orthorhombic silver(I) sulfide (space group Cmcm, orthorhombic), biaxial ε_∥ = -1%, (001) plane / GGA-PBEsol / theoretical band gap: 0.98 eV [measured: unstrained Ag2S (P21/c): band gap 1.0 eV (diffuse reflectance spectroscopy)]
hexagonal stannic oxide (space group P6_222, hexagonal), 6 GPa / GGA-PBE / theoretical band gap: 1.74 eV [measured: SnO2 (P42/mnm) at ambient pressure: band gap 3.5 eV (approximate)]
monoclinic ordered Mg0.5Cd0.5ZnSiO4 (space group C2, monoclinic), biaxial ε_∥ = -1.5%, (010) plane / r²SCAN / lattice constant a: 9.505 Å / lattice constant b: 7.206 Å / lattice constant c: 6.484 Å / density: 4.484 g/cm³ / mean distance to the nearest neighbour: 1.741 Å / shortest distance from Cd to its first shell of neighbours: 2.131 Å
monoclinic Hf2S3O (space group P2_1, monoclinic), biaxial ε_∥ = -2.4%, (100) plane / GGA-PBE / longest distance from O to its first shell of neighbours: 2.111 Å / strain normal to the (100) plane: 2.700 %
rhombohedral ScRbPBr (space group R3m, rhombohedral) / GGA-PBE / formation energy: -1.26 eV/atom
cubic ZrMg4N4 (space group P-43m, cubic), biaxial ε_∥ = +0.5%, (001) plane / GW (G0W0@PBEsol) / theoretical band gap: 3.29 eV
GST124, sheet / GGA-PBE / electron effective mass: 0.09 m_e
moissanite-6H (silicon carbide), input structure in space group P63mc / GGA-PBE / theoretical band gap: 2.01 eV [measured: band gap 3.02 eV (6H, indirect)]
orthorhombic ordered Cs0.75Rb0.25Cl (space group Cmmm, orthorhombic), ε = +2% along [010], all other strain components zero / GGA-PBE / mean distance to the nearest neighbour: 3.582 Å / shortest distance from Cl to its first shell of neighbours: 3.563 Å / longest distance from Cl to its first shell of neighbours: 4.316 Å
trigonal ordered InP0.5Sb0.5 (space group P3m1, trigonal) / GGA-PBEsol / density: 5.324 g/cm³ / mean distance to the nearest neighbour: 2.621 Å / lattice constant a: 4.368 Å / lattice constant c: 7.219 Å / mean distance from the In site to its 4 nearest neighbours: 2.690 Å
Fe5Pt2 (space group C2/m) / GGA-PBEsol / volume: 12.7 Å³/atom
monoclinic AgLiNa6S4 (space group C2/m, monoclinic) / revPBE (remark: doubtful: it includes the strain energy of another functional's geometry) / formation energy: -0.95 eV/atom